Simulation summary

tetragonal Rb2HgSnTe4 [I-42m, no. 121]; DFT-PBEsol; unit-cell parameter a 8.754 Å; cell length c 7.369 Å; vs expt.: a = 8.766, c = 7.353 Å (100 K, diffraction)
rhombohedral GeBi2Se4 [R-3m, no. 166]; r2SCAN+rVV10; unit-cell parameter a 4.089 Å; cell length c 39.22 Å
IrPdNi2Si2 [P4mm]; DFT (r2SCAN); unit-cell parameter a 3.496 Å; cell length c 6.055 Å; theoretical density 10.60 g/cc; average nearest-neighbor distance ⟨dNN⟩ 2.325 Å; average distance from Ni to its 8 nearest neighbors 2.388 Å
tetragonal Hf2Ge [I4/mcm, no. 140], lead substituting for germanium, sublattice concentration 1/8; DFT (r2SCAN); unit-cell parameter a 6.652 Å; cell length c 5.337 Å; average of the 10 shortest interatomic distances from the doping site 2.887 Å; volume change per atom 2.526 %
cubic Ra2LuSbO6 [Fm-3m, no. 225]; DFT-PBEsol; unit-cell parameter a 8.419 Å
In6P5As [Pm]; DFT (r2SCAN); unit-cell parameter a 7.273 Å; lattice parameter b 4.199 Å; cell length c 10.29 Å
trigonal In3AlSb4 [P3m1, no. 156]; DFT (r2SCAN); unit-cell parameter a 4.554 Å; cell length c 15.01 Å
orthorhombic AgCu4AuSn2 [Amm2, no. 38]; DFT (r2SCAN); unit-cell parameter a 4.403 Å; lattice parameter b 5.910 Å; cell length c 9.663 Å
Ca2SnO4 [Pbam], Cd substituting for Sn, 1 in 4; DFT (r2SCAN); unit-cell parameter a 5.778 Å; lattice parameter b 9.662 Å; cell length c 3.298 Å; average of the 6 shortest interatomic distances from the doping site 2.216 Å; volume change per atom 0.997 %
trigonal Ru3RhPt [P3m1, no. 156], palladium substituting for rhodium (next to 6 Rh and 6 Ru), 16.7% Pd doping; DFT (r2SCAN); unit-cell parameter a 2.720 Å; cell length c 21.80 Å; average of the 12 shortest interatomic distances from the doping site 2.717 Å; volume change per atom 0.303 %
tungsten ditelluride, freestanding sheet; DFT (r2SCAN); unit-cell parameter a 3.561 Å; thickness between the outermost atoms 3.586 Å
monoclinic InGa2AlSb4 [C2, no. 5]; DFT (r2SCAN); unit-cell parameter a 8.829 Å; lattice parameter b 12.53 Å; cell length c 4.415 Å
monoclinic TiSi2C3 [Cm, no. 8], aluminum substituting for silicon (site 1 of 4), sublattice concentration 1/16; DFT (r2SCAN); unit-cell parameter a 16.65 Å; lattice parameter b 3.185 Å; cell length c 5.100 Å; average of the 4 shortest interatomic distances from the doping site 2.024 Å; volume change per atom 0.580 %
tetragonal Sr2Zn4GaSn3 [P-4m2, no. 115], bismuth substituting for tin (4-fold site), sublattice concentration 1/12; DFT (r2SCAN); unit-cell parameter a 4.543 Å; cell length c 11.35 Å; average of the 4 shortest interatomic distances from the doping site 2.802 Å; volume change per atom 1.000 %
Y2CoAg [P4/mmm]; DFT-PBEsol; unit-cell parameter a 3.347 Å; cell length c 7.296 Å; theoretical density 7.001 g/cc; average nearest-neighbor distance ⟨dNN⟩ 2.931 Å; minimum atomic pair distance r_min 2.869 Å
trigonal HfTa3C2 [P-3m1, no. 164], yttrium substituting for hafnium, sublattice concentration 1/6; DFT (r2SCAN); unit-cell parameter a 6.314 Å; cell length c 5.051 Å; average of the 3 shortest interatomic distances from the doping site 2.394 Å; volume change per atom 1.150 %
Ga4B2As5Sb [P3m1], Sn substituting for As (site 4 of 5), 6.67% Sn; DFT (r2SCAN); unit-cell parameter a 3.872 Å; cell length c 19.33 Å; average of the 4 shortest interatomic distances from the doping site 2.527 Å; volume change per atom 1.230 %
RuO2 [Pa-3], Rh substituting for Ru, 1 in 8; DFT (r2SCAN); unit-cell parameter a 4.838 Å; average of the 6 shortest interatomic distances from the doping site 2.010 Å; volume change per atom -0.015 %
trigonal Ba3Hf2BiO9 [P-3, no. 147]; DFT-PBEsol; unit-cell parameter a 5.976 Å; cell length c 7.333 Å
rhombohedral Ti2VMo2 [R-3m, no. 166]; DFT (r2SCAN); unit-cell parameter a 4.424 Å; cell length c 13.63 Å
cubic TaMnFeSn [F-43m, no. 216]; DFT (r2SCAN); unit-cell parameter a 6.093 Å
beta-lead dioxide, lutetium substituting for lead, 12.5% Lu doping; DFT (r2SCAN); unit-cell parameter a 4.985 Å; cell length c 3.412 Å; average of the 6 shortest interatomic distances from the doping site 2.192 Å; volume change per atom 0.227 %
B11 TiAg [P4/nmm, no. 129], antimony substituting for titanium, sublattice concentration 1/16; DFT (r2SCAN); unit-cell parameter a 2.894 Å; cell length c 8.249 Å; average of the 12 shortest interatomic distances from the doping site 2.914 Å; volume change per atom 0.783 %
orthorhombic CaPdNiAl5 [Imm2, no. 44]; DFT (r2SCAN); unit-cell parameter a 3.960 Å; lattice parameter b 7.254 Å; cell length c 9.697 Å